* CoTe3 in Pnnm: r2SCAN+rVV10 volume 24 Å³/atom
* HfTa4MoAs6 in P3m1: r2SCAN volume 17 Å³/atom
* monoclinic SbB$_3$O$_6$ in C2, monoclinic: r2SCAN volume 11 Å³/atom
* Al2W3(PO4)2S6 in P321: r2SCAN+rVV10 volume 16 Å³/atom
* hexagonal Al$_3$BC in P6$_3$/mmc, hexagonal: r2SCAN volume 13 Å³/atom
* tetragonal BeHfSi in I4$_1$md, tetragonal: r2SCAN+rVV10 volume 14 Å³/atom
* Y2AlTe2Cl5 in C2/m: r2SCAN volume 33 Å³/atom
* monoclinic NiCoP$_6$ in C2/m, monoclinic: r2SCAN volume 14 Å³/atom
* tetragonal Al$_2$CuTi in P4/mmm, tetragonal: r2SCAN volume 14 Å³/atom
* orthorhombic ordered Sn$_{0.5}$Ge$_{0.5}$S in Cmcm, orthorhombic: r2SCAN+rVV10 volume 27 Å³/atom
* tetragonal Au$_4$ReTa$_4$Mg$_3$ in P4/mmm, tetragonal: r2SCAN volume 17 Å³/atom
* orthorhombic Ga$_3$AsS$_3$ in Pmm2, orthorhombic: r2SCAN volume 23 Å³/atom
* monoclinic Ti$_2$Sc$_6$O$_{13}$ in Cm, monoclinic: r2SCAN volume 13 Å³/atom
* trigonal SnZrGe$_2$Se$_6$ in P312, trigonal: r2SCAN+rVV10 volume 27 Å³/atom
* rhombohedral ordered Hg$_{0.5}$Zn$_{0.5}$Br$_2$ in R$\bar{3}$m, rhombohedral: r2SCAN+rVV10 volume 27 Å³/atom
* Na2Sr2N in P-3m1: r2SCAN volume 34 Å³/atom
* rhombohedral Bi$_2$Hg$_5$ in R$\bar{3}$m, rhombohedral: r2SCAN+D4 volume 27 Å³/atom
* orthorhombic WNi$_2$Te$_2$ in Pnma, orthorhombic: r2SCAN volume 20 Å³/atom
* trigonal In$_2$YNdO$_6$ in P31m, trigonal: r2SCAN+rVV10 volume 14 Å³/atom
* Cs6ZnTl6Ge6 in No. 205: r2SCAN volume 43 Å³/atom
* hexagonal Sc$_2$H$_2$S in P6$_3$/mmc, hexagonal: r2SCAN volume 13 Å³/atom
* tetragonal Fe$_4$YCsAs$_4$ in P4/mmm, tetragonal: r2SCAN volume 21 Å³/atom
* tetragonal Th$_3$GeO$_8$ in P4/nbm, tetragonal: HSE06 volume 14 Å³/atom
* tetragonal Ti$_6$C$_2$N in P4$_2$/mnm, tetragonal: r2SCAN volume 13 Å³/atom
* orthorhombic titanium(III) oxide in Pnma, orthorhombic: r2SCAN+U volume 11 Å³/atom; vs experimental value: Ti2O3 (R-3c): volume = 10.44 Å³/atom (diffraction)
* cubic Al$_{12}$Mg$_5$Li$_{12}$ in I$\bar{4}$3m, cubic: r2SCAN volume 18 Å³/atom
* tetragonal InTl$_3$Se$_4$ in I$\bar{4}$2m, tetragonal: r2SCAN+rVV10 volume 28 Å³/atom
* monoclinic ordered LiInTe$_{0.5}$S$_{1.5}$ in C2, monoclinic: r2SCAN+rVV10 volume 25 Å³/atom
* monoclinic ordered Zr$_{0.5}$Ti$_{0.5}$O$_2$ in P2/c, monoclinic: r2SCAN volume 11 Å³/atom
* monoclinic CuGeSi$_3$As$_3$ in Cm, monoclinic: r2SCAN volume 21 Å³/atom
* tetragonal Al$_4$RhSrSi$_2$ in P4/mmm, tetragonal: r2SCAN volume 19 Å³/atom
* rock-salt tin monosulfide: rev-vdW-DF2 volume 25 Å³/atom; vs experimental value: volume = 24.39 Å³/atom (diffraction)